Calculated properties

Crystal & Symmetry & Method & Remark & Formation energy from the elements [eV per atom] & expt. \\
\hline
ordered Mg0.75Cd0.25O & P3m1, No. 156 & rMS-RPBEl & - & -2.06 & - \\
TiVCSi & P-3m1 & rSCAN & doubtful: it includes the strain energy of another functional's geometry & -0.75 & - \\
L21 TiNi2In & - & HSE06 & doubtful: it includes the strain energy of another functional's geometry & -0.39 & formation enthalpy -0.295 eV per atom (by high-temperature direct reaction calorimetry) \\
titanium niobium molybdenum phosphide (TiNbMoP3) & R3, No. 146 & PET-MAD-S 1.6 (machine-learned potential) & - & -1.04 & - \\